Crystal  Symmetry  Case  experiment  Functional  Remark  Result
Au3Cu2Ag3  P-4m2  +3% biaxial strain in the (001) plane, other dimensions held  -  DFT (PBE)  -  average nearest-neighbour interatomic distance 2.897 angstrom; minimum first-shell distance around Cu 2.894 angstrom; longest Cu bond length in the first coordination shell 2.942 angstrom
hexagonal CoCuIn  #194  -  -  DFT (PBEsol)  -  lattice parameter a 4.310 angstrom; c 5.194 angstrom; mass per unit volume 9.430 g/cm3; average nearest-neighbour interatomic distance 2.525 angstrom
In3AsSb2  P3m1  -  -  DFT (r2SCAN)  doubtful: it includes the strain energy of another functional's geometry  ΔE$_f$ -0.27 eV/atom
orthorhombic hafnium(IV) silicate  #65  +1.2% biaxial strain in the (001) plane  -  PET-MAD-S 1.6 (machine-learned potential)  -  ΔE vs. the undeformed cell 4.426 meV atom⁻¹; half-trace of the in-plane stress tensor (compression negative) 5.700 GPa
Cs2TiPCl  P-6m2  -  -  DFT-LDA  doubtful: it includes the strain energy of another functional's geometry  ΔE$_f$ -0.82 eV/atom
monoclinic Ti$_4$Ta$_3$VC$_8$  #12  -  -  rVV10  doubtful: the average over energy may be far from the value at the Fermi level itself, and can even change the other way  DOS near E$_F$ (about ±0.4 eV) 0.350 states/eV per atom
fcc nickel  -  -  volume 10.94 Å³/atom (293 K, diffraction)  DFT (PBE)  -  average volume per atom 10.9 Å^3/atom
tetragonal Cd$_2$ZnTe$_3$  #119  -3% biaxial strain in the (001) plane, other dimensions held  -  DFT (PBE)  -  half-trace of the in-plane stress tensor (compression negative) -2.863 GPa